HfAg3 (Pm-3m) | SevenNet-0 (machine-learned potential) | average volume per atom 19 Å^3/atom
Zr3PdSi3 (C2/m), +4.5% biaxial strain in the (001) plane | PET-OMAD-S (machine-learned potential) | average volume per atom 18 Å^3/atom
Co4AgRu5 (P4/mmm), -1% strain applied along the [100] axis | SevenNet-0 (machine-learned potential) | average volume per atom 13 Å^3/atom
chalcopyrite AgGaS2 (I-42d) | DFT-r2SCAN | average volume per atom 22 Å^3/atom; vs lab value: volume 21.15 Å³/atom (diffraction)
Y3Co (Cmcm) | MACE-MPA-0 (machine-learned potential) | average volume per atom 26 Å^3/atom
TaNbCo4 (P-3m1), P-3m1-type order, 62% pairs of dissimilar atoms | DFT-PBEsol | average volume per atom 12 Å^3/atom
Ru4AgGa5 (P4/mmm) | SG4 | average volume per atom 14 Å^3/atom
Na2CdGeSe2Te2 (Fmm2) | SevenNet-0 (machine-learned potential) | average volume per atom 33 Å^3/atom
YAgO2 (R-3m) | DFT-r2SCAN | average volume per atom 16 Å^3/atom
AgCu2Cl4 (P-42m), P = 1 GPa | AM05 | average volume per atom 23 Å^3/atom
Ca7Bi3O2 (I4/mmm), +0.8% biaxial strain in the (001) plane | DFT-PBEsol | average volume per atom 25 Å^3/atom
PZO (R-3) | DFT-r2SCAN (remark: doubtful: two programs disagree under PBEsol) | average volume per atom 17 Å^3/atom; vs lab value: PbZrO3 (Pbam): volume 14.27 Å³/atom (100 K, diffraction)
carbon disulphide (Cmce) | BEEF-vdW | average volume per atom 32 Å^3/atom
Ta2HfC (P63/mmc), P = 15 GPa | PET-OMat-S (machine-learned potential) | average volume per atom 15 Å^3/atom
TiFe4Zn (F-43m), under biaxial strain of -0.8% in the (110) plane | DFT-PBEsol (remark: doubtful) | average volume per atom 12 Å^3/atom
LiZrCoSi (F-43m) | MACE-MPA-0+D3(BJ) (machine-learned potential) | average volume per atom 13 Å^3/atom
PtGe2SeTe2 (Imm2) | PET-OMat-S (machine-learned potential) | average volume per atom 26 Å^3/atom
BaSrCa2Te8 (P422) | SevenNet-l3i5 (machine-learned potential) | average volume per atom 35 Å^3/atom
cesium hexafluorouranate(V) (R-3) | DFT-HSE06 | average volume per atom 21 Å^3/atom; vs lab value: volume 19.58 Å³/atom (diffraction)
Cu3Au-type PdCu3, -1% strain applied along the [111] axis | WC | average volume per atom 12 Å^3/atom; vs lab value: unstrained PdCu3 (Pm-3m): volume 12.56 Å³/atom (diffraction)
K2H4CoTe2O10 (P-1) | N12 | average volume per atom 13 Å^3/atom
TiSnS2Se2 (C2/m) | r2SCAN+rVV10 | average volume per atom 23 Å^3/atom
zirconium triselenide (Cmcm), P = 1 GPa | GFN1-xTB (tight binding) | average volume per atom 21 Å^3/atom; vs lab value: ZrSe3 (P21/m) at ambient pressure: volume 23.89 Å³/atom (diffraction)
titanium (R-3m), -0.8% strain applied along the [1-100] axis | DFT-r2SCAN | average volume per atom 17 Å^3/atom; vs lab value: unstrained Ti (P63/mmc): volume 17.66 Å³/atom (diffraction)